Computed values

Mg2SrP2 (P-3m1) / HSE06 hybrid DFT / calculated lowest direct bandgap: 2.99 eV / calculated band gap including spin-orbit coupling: 2.09 eV
UTlO3 (Pm-3m) / r2SCAN meta-GGA / calculated lowest direct bandgap: 1.57 eV
post-perovskite PtCaO3 / HSE06 hybrid DFT / calculated lowest direct bandgap: 3.21 eV / calculated band gap including spin-orbit coupling: 3.14 eV
GaSi4Te (R3m) / HSE06 hybrid DFT / calculated lowest direct bandgap: 1.71 eV
ZnPbF6 (R-3) / HSE06 hybrid DFT / calculated lowest direct bandgap: 4.13 eV / calculated band gap including spin-orbit coupling: 4.14 eV
scheelite-type HfSiO4 (I41/a) / HSEsol / calculated lowest direct bandgap: 6.88 eV / calculated band gap including spin-orbit coupling: 6.72 eV / volumetric mass density: 7.89 g/cc / energy above the convex hull of competing phases: 58 meV atom⁻¹; vs observed: density = 7.76 g/cm³ (scheelite type); HfSiO4 (amorphous): band gap = 6.0 eV
beta-magnesium molybdate (C2/m) / HSE06 hybrid DFT / calculated lowest direct bandgap: 5.43 eV / calculated band gap including spin-orbit coupling: 5.39 eV / volumetric mass density: 3.79 g/cc / energy above the convex hull of competing phases: -27 meV atom⁻¹; vs observed: band gap = 4.97 eV (single crystal, optical absorption edge)
antiperovskite SnSr3O (Pm-3m) / HSE06 hybrid DFT / calculated lowest direct bandgap: 0.16 eV